Computed values

[DFT (r2SCAN)] CaFeSiO5 [No. 15]: theoretical E_g (direct) = 0.58 eV
[hybrid DFT (HSE06)] SiIBr2 [No. 12]: theoretical E_g (direct) = 4.47 eV
[r²SCAN+U] MnGeO2(OH)2 [No. 43]: theoretical E_g (direct) = 1.33 eV
[DFT (PBE)] Ag2Bi6Te5S5 [Pm]: theoretical E_g (direct) = 0.79 eV
[DFT (PBE)] LiMg2AlS4 [No. 31]: theoretical E_g (direct) = 3.75 eV
[hybrid DFT (HSE06)] DyAlO3 [No. 185] (remark: 4f levels left out): theoretical E_g (direct) = 5.71 eV
[hybrid DFT (HSE06)] ZnBe2MoN4 [No. 31]: theoretical E_g (direct) = 3.57 eV
[r²SCAN+U+rVV10] CoCr2Br6 [No. 58]: theoretical E_g (direct) = 1.38 eV
[hybrid DFT (HSE06)] berlinite-type GaPO4: theoretical E_g (direct) = 6.79 eV [experimental value: band gap = 7.1 eV]
[hybrid DFT (HSE06)] KScTe2 [No. 166]: theoretical E_g (direct) = 2.24 eV
[hybrid DFT (HSE06)] roquesite (CuInS2): theoretical E_g (direct) = 1.29 eV, density = 4.67 g/cc, formation energy ΔE_cp relative to the most competing phases = -80 meV per atom [experimental value: band gap = 1.53 eV (bulk), density = 4.74 g/cm³ (roquesite, X-ray density)]
[hybrid DFT (HSE06)] PtSbAs [P213]: theoretical E_g (direct) = 0.78 eV
[hybrid DFT (HSE06)] SbSeBr [No. 62]: theoretical E_g (direct) = 2.16 eV
[r²SCANh] Li2S2 [No. 140]: theoretical E_g (direct) = 3.28 eV, density = 1.57 g/cc, formation energy ΔE_cp relative to the most competing phases = 142 meV per atom
[r²SCAN+rVV10] CdI2-type TiCl2 [P-3m1]: theoretical E_g (direct) = 0.84 eV
[hybrid DFT (HSE06)] SnAsPS [No. 31]: theoretical E_g (direct) = 1.03 eV
[r²SCANh] LiInSe2 [No. 166]: theoretical E_g (direct) = 2.06 eV, density = 5.39 g/cc, formation energy ΔE_cp relative to the most competing phases = 72 meV per atom [experimental value: LiInSe2 (Pna21): band gap = 2.85 eV; LiInSe2 (orthorhombic, Pna21): density = 4.47 g/cm³]
[hybrid DFT (HSE06)] PbFCl-type SrIF: theoretical E_g (direct) = 5.53 eV
[HSE06+D3] NOI [No. 62]: theoretical E_g (direct) = 2.13 eV, density = 3.28 g/cc, formation energy ΔE_cp relative to the most competing phases = 378 meV per atom
[DFT (r2SCAN)] SiO2 [Cmc21]: theoretical E_g (direct) = 6.56 eV [experimental value: SiO2 (P42/mnm): optical gap = 8.75 eV (single crystal, 290 K, optical absorption threshold)]
[r²SCAN+U] VO [P63/mmc]: theoretical E_g (direct) = 2.21 eV
[DFT (PBEsol)] Pb2TiVO6 [No. 107]: theoretical E_g (direct) = 0.48 eV
[hybrid DFT (HSE06)] LiSrPdH3 [P63/mmc]: theoretical E_g (direct) = 2.49 eV
[hybrid DFT (HSE06)] CsCu2VS4 [No. 40]: theoretical E_g (direct) = 2.31 eV
[hybrid DFT (HSE06)] CsCuHgS2 [No. 67]: theoretical E_g (direct) = 2.98 eV
[r²SCAN+U+rVV10] FeF4 [No. 43]: theoretical E_g (direct) = 1.90 eV
[hybrid DFT (HSE06)] clinopyroxene NaMnGe2O6: theoretical E_g (direct) = 2.77 eV
[hybrid DFT (HSE06)] Li2TiTeO6 [No. 146]: theoretical E_g (direct) = 4.49 eV [experimental value: Li2TiTeO6 (Pnn2): band gap = 3.67 eV]
[hybrid DFT (HSE06)] YCuTe2 [No. 62]: theoretical E_g (direct) = 1.21 eV
[hybrid DFT (HSE06)] ZnGaO(PO4) [No. 12]: theoretical E_g (direct) = 5.25 eV
[hybrid DFT (HSE06)] MgS [No. 194]: theoretical E_g (direct) = 4.04 eV
[hybrid DFT (HSE06)] CsHgBr3 [No. 152]: theoretical E_g (direct) = 2.40 eV [experimental value: CsHgBr3 (trigonal noncentrosymmetric, P32): band gap = 3.0 eV (powder, UV-vis diffuse reflectance)]